Q: What does PBE give for Tb2BiO2 (space group I4/mmm) (-3% biaxial strain in the (100) plane)?
A: The unit-cell edge length c is 13.24 Å, the calculated density is 9.172 g/cm³, the mean nearest-neighbour (NN) spacing is 2.487 Å, the shortest bond length from O to its first coordination sphere is 2.226 Å, the longest center-to-vertex distance in the O coordination polyhedron is 2.273 Å and the lattice strain Δd/d0 of the (100) planes is 2.334 %.
In the lab, unstrained Tb2BiO2 (I4/mmm) shows c = 13.32 Å (powder).

Q: What does PBE give for monoclinic Pt₃PdGeSi₃ (space group Pm, No. 6) (biaxial ε∥ = -1.5%, (010) plane)?
A: The longest center-to-vertex distance in the Ge coordination polyhedron is 2.940 Å and the lattice strain Δd/d0 of the (010) planes is 1.812 %.

Task: estimate the PBE result for tetragonal HfTaC₂ (space group P4/mmm, No. 123).
Answer: formation energy -0.84 eV/atom

Q: What does PBE give for an isolated sheet of W₃Se₅S (biaxial strain ε∥ = +1%)?
A: The E(ε) − E(0) is 2.904 meV/atom and the mean in-plane stress (σxx + σyy)/2 (negative in compression) is 1.441 N/m.